Simulation summary

PBE+D3(BJ) gives Sb2Te3 [R-3m] a Hill-averaged shear modulus G_H of 26.42 GPa, a Young's modulus (Voigt–Reuss–Hill average) of 65.08 GPa, an elastic modulus C11 of 82.17 GPa, an elastic modulus C12 of 18.87 GPa, an elastic modulus C13 of 28.08 GPa and an elastic modulus C33 of 53.24 GPa. As measured, it has a shear modulus of 18 GPa (polycrystal, 300 K, resonant ultrasound) and a Young's modulus of 45 GPa (polycrystal, 300 K, resonant ultrasound).
MACE-MPA-0 (machine-learned potential) predicts that Sc3AlO6 [R3] has a Hill-averaged shear modulus G_H of 89.80 GPa, a Young's modulus (Voigt–Reuss–Hill average) of 230.6 GPa, an elastic modulus C11 of 320.7 GPa, an elastic modulus C12 of 142.5 GPa, an elastic modulus C13 of 104.3 GPa and an elastic modulus C33 of 270.1 GPa.
PET-OMAD-S (machine-learned potential) gives orthorhombic ordered CdS0.125Se0.125Te0.75 [Pmm2] a Hill-averaged shear modulus G_H of 13.64 GPa and a Young's modulus (Voigt–Reuss–Hill average) of 37.00 GPa.
MACE-MPA-0+D3(BJ) (machine-learned potential) predicts that SrAl2ZrO6 [P4/mmm] has a Hill-averaged shear modulus G_H of 133.8 GPa, a Young's modulus (Voigt–Reuss–Hill average) of 326.6 GPa, an elastic modulus C11 of 345.5 GPa, an elastic modulus C12 of 134.8 GPa, an elastic modulus C13 of 103.0 GPa and an elastic modulus C33 of 378.7 GPa.
PET-MAD-S 1.6 (machine-learned potential) gives tetragonal ordered Ge0.5Sn0.5Se0.5Te0.5 [P4/mmm] a Hill-averaged shear modulus G_H of 28.45 GPa, a Young's modulus (Voigt–Reuss–Hill average) of 70.89 GPa, an elastic modulus C11 of 85.66 GPa, an elastic modulus C12 of 48.37 GPa, an elastic modulus C13 of 9.29 GPa and an elastic modulus C33 of 114.0 GPa.
MACE-MPA-0 (machine-learned potential) gives cubic Sr2HfGeO6 [Fm-3m] a Hill-averaged shear modulus G_H of 100.0 GPa, a Young's modulus (Voigt–Reuss–Hill average) of 249.7 GPa, an elastic modulus C11 of 297.8 GPa, an elastic modulus C12 of 99.04 GPa and an elastic modulus C44 of 100.4 GPa.
TPSS gives cubic perovskite lead(II) titanate a Hill-averaged shear modulus G_H of 101.7 GPa, a Young's modulus (Voigt–Reuss–Hill average) of 258.8 GPa, an elastic modulus C11 of 327.7 GPa, an elastic modulus C12 of 119.5 GPa and an elastic modulus C44 of 100.2 GPa. Experiment gives it a C11 of 234 GPa (cubic paraelectric, 783 K) and a C44 of 62 GPa (cubic paraelectric, 783 K). Experiment gives PbTiO3 (P4mm) a Young's modulus of 81 GPa (298 K).
SevenNet-l3i5 (machine-learned potential) gives LaB6 [Pm-3m] (on the lattice of YB6) a Hill-averaged shear modulus G_H of 91.19 GPa, a Young's modulus (Voigt–Reuss–Hill average) of 238.1 GPa, an elastic modulus C11 of 408.2 GPa, an elastic modulus C12 of 101.4 GPa, an elastic modulus C44 of 63.49 GPa and a Poisson's ratio from the Hill-averaged bulk and shear moduli of 0.305. In the lab, unstrained LaB6 (CaB6 type, Pm-3m) shows a Young's modulus of 479 GPa. In the lab, unstrained LaB6 (Pm-3m) shows a C11 of 474 GPa (single crystal, 200 K, ultrasonic), a C12 of 18.2 GPa (single crystal, 300 K, sound velocity), a C44 of 90.1 GPa (single crystal, 300 K, sound velocity) and a Poisson's ratio of 0.2.
PET-OMat-S (machine-learned potential) gives ZnSnCTe [I212121] a Hill-averaged shear modulus G_H of 34.43 GPa and a Young's modulus (Voigt–Reuss–Hill average) of 87.51 GPa.
PET-OMat-S (machine-learned potential) gives trigonal Mn3PtAu2Sb3 [P3m1] a Hill-averaged shear modulus G_H of 18.08 GPa, a Young's modulus (Voigt–Reuss–Hill average) of 50.74 GPa, an elastic modulus C11 of 118.1 GPa, an elastic modulus C12 of 74.70 GPa, an elastic modulus C13 of 69.62 GPa and an elastic modulus C33 of 124.4 GPa.
MACE-MPA-0 (machine-learned potential) predicts that monoclinic WHf5Cr2N8 [Cm] (remark: not the ground state; doubtful) has a Hill-averaged shear modulus G_H of 96.94 GPa, a Young's modulus (Voigt–Reuss–Hill average) of 252.3 GPa, a Poisson's ratio from the Hill-averaged bulk and shear moduli of 0.301, a speed of sound (longitudinal, polycrystalline) of 5.316 km s⁻¹, a v_t (polycrystal) of 2.836 km s⁻¹ and a Debye temperature (elastic) of 422.5 K.
DFT-PBEsol gives trigonal ordered HgSe0.75Te0.25 [P3m1] a Hill-averaged shear modulus G_H of 13.34 GPa, a Young's modulus (Voigt–Reuss–Hill average) of 36.63 GPa, an elastic modulus C11 of 66.61 GPa, an elastic modulus C12 of 42.47 GPa, an elastic modulus C13 of 33.78 GPa and an elastic modulus C33 of 78.67 GPa.